Computed values

| Formula | Space group | Case | lab value | Method | Remark | Result |
|---|---|---|---|---|---|---|
| SrIr2O6 | P-31m, No. 162 | - | - | HSE06 hybrid DFT | - | net moment 0.00 μB per atom |
| CaY2O4 | Fd-3m, No. 227 | - | - | r2SCAN meta-GGA | - | lowest optical phonon at the zone centre (negative if imaginary) 94.22 cm⁻¹; mean electronic relative permittivity 3.474; long-wavelength refractive index (mean over directions) 1.864; birefringence (extraordinary less ordinary index) 0.000 |
| KNaBa2Br6 | R3, No. 146 | +1.5% isotropic strain within the (0001) plane | - | optPBE-vdW | - | calculated band gap 4.31 eV |
| Ni2Ge (dinickel germanide) | P-62m, No. 189 | - | - | DFT (PBEsol) | - | density of states within about 0.2 eV of the Fermi level 0.392 states/eV per atom |
| CaAgPO4 | I-4, No. 82 | - | - | r2SCAN meta-GGA | - | energy of formation -2.31 eV per atom |
| K2InF5 | P4/mmm, No. 123 | - | - | optB88-vdW | doubtful | hole mass (harmonic mean over directions) 3.516 m_e |
| MoNiCu | P-6m2, No. 187 | - | - | EAM (force field) | - | volume 13.5 Å³ per atom |
| Pt3Au2 | P-3m1, No. 164 | - | - | HSE06 hybrid DFT | without LO-TO splitting | top optical phonon 154 cm⁻¹ |
| Cs2Ge2O3 | R-3m, No. 166 | - | - | DFT (PBEsol) | - | calculated band gap 0.93 eV |
| PdCuZn2 | Fm-3m, No. 225 | - | - | GAM | - | energy of formation -0.34 eV per atom |
| FrCs3Cl4 | Cmmm, No. 65 | - | - | HSE06 hybrid DFT | - | bulk modulus 13 GPa |
| MgCd2BeTe4 | Pm, No. 6 | - | - | r2SCAN+D4 | - | lowest optical phonon at the zone centre (negative if imaginary) 26.06 cm⁻¹; mean electronic relative permittivity 6.580; long-wavelength refractive index (mean over directions) 2.565 |
| Ti2VC2Si | P-6m2 | - | - | r2SCAN meta-GGA | - | density of states within about 0.4 eV of the Fermi level 0.399 states/eV per atom |
| BaSr2Ca2Te5 | C2/m | - | - | DFT (PBEsol) | - | hole mass (harmonic mean over directions) 0.329 m_e; highest zone-centre vibration of the computed cell 175.5 cm⁻¹; energy of mixing from BaCa4Te5 and BaSr4Te5 in the C2/m structure 6.688 meV/atom |
| Ba2Lu2O5 | P4/mmm, No. 123 | - | - | r2SCAN+D4 | - | volume 17.1 Å³ per atom |
| orthorhombic tridymite (silica) | C2221, No. 20 | +1% isotropic strain within the (100) plane | unstrained SiO2 (P42/mnm): optical gap = 8.75 eV (single crystal, 290 K, optical absorption threshold) | HISS | - | calculated smallest direct gap 8.314 eV |
| Al2O3 (aluminum oxide) | C2/m, No. 12 | - | Al2O3 (phase not stated): refractive index = 1.7 (mean value over 0.22-4.5 um); Al2O3 (sapphire, R-3c): electronic permittivity = 3.071 (single crystal, extrapolated from visible refractive index, refractive index dispersion) | DFT (PBEsol) | - | lowest optical phonon at the zone centre (negative if imaginary) 63.87 cm⁻¹; mean electronic relative permittivity 3.278; long-wavelength refractive index (mean over directions) 1.810 |
| MgNa2SiSe4 | I-42m, No. 121 | - | - | HSE06 hybrid DFT | - | volume 27.6 Å³ per atom |
| Ga2AlP2As | I-4m2, No. 119 | under 1 GPa | - | r2SCAN meta-GGA | - | change in volume -1.136 % |
| AgNiZn2 | P4/mmm, No. 123 | - | - | HSE03 | - | lowest optical phonon at the zone centre (negative if imaginary) 111.2 cm⁻¹ |
| Y3C2 | C2/m | - | - | HSE06 hybrid DFT | - | calculated band gap 0.00 eV |
| SrAsH | P21/m, No. 11 | - | - | PBEsol+D3 | - | energy of formation -0.88 eV per atom |
| SrFeRhP2 | I-4m2 | - | - | r2SCAN meta-GGA | - | volume 17.5 Å³ per atom |
| AlBNAs | Pmm2 | - | - | MS-B86bl | - | density of states within about 0.2 eV of the Fermi level 0.191 states/eV per atom; mean Fermi velocity 8.430 10⁵ m/s |